Formula; Space group; System; Functional; Theoretical direct gap Eg,dir [eV]; observed
tetragonal SiS2; I-42d; (110) surface, 12.0 Å film; DFT (r2SCAN); 2.825; -
Ga2TeSe; P3m1, #156; 2D sheet, 3 layers; PBE+D3; 0.842; GaTe0.5Se0.5 (alloy, monoclinic, C2/m): band gap 1.8 eV (nanostructure, photoluminescence)
(110) NaCl-type BaTe surface; -; 14.7 Å film; hybrid DFT (HSE06); 2.107; -
AgCl; -; thin film exposing the (001) face, about 11 Å thick, with K for the outermost Ag; PBE0@PBE; 5.515; -
galena (PbS); Fm-3m; (001) surface, 6.0 Å film; DFT (r2SCAN); 2.115; bulk PbS (rocksalt, Fm-3m): smallest direct gap 0.41 eV (300 K)
ZrTiO4; I-4m2; -; HSEsol; 3.872; ZrTiO4 (alloy, Pbcn): band gap 3.65 eV (diffuse reflectance at room temperature)
(11-20) B2AlAsSb2 surface; P3m1, #156; 7.6 Å film; HSE06+D3(BJ); 1.329; -
WMoS2Se2; Pm, #6; 2D sheet, 2 layers; PBE+D3(BJ); 1.399; WMoS2Se2 (alloy, P63/mmc): optical gap 1.74 eV (nanostructure, UV-Vis absorbance)
(11-20) K2Be2AsP surface; P-6m2, #187; 5.7 Å film; HSE06@PBE; 2.371; -
(0001) alpha-quartz SiO2 surface; -; 9.1 Å film; HSE06@PBE; 5.790; bulk SiO2 (P42/mnm): optical gap 8.75 eV (single crystal, 290 K, optical absorption threshold)
CdI2-type MgCl2; -; 2D sheet, 3 layers; HSE06@PBE; 7.132; bulk MgCl2 (R-3m): band gap 9.2 eV
(100) TaNbO5 surface; Pmn21, #31; 9.6 Å film; DFT (r2SCAN); 2.575; -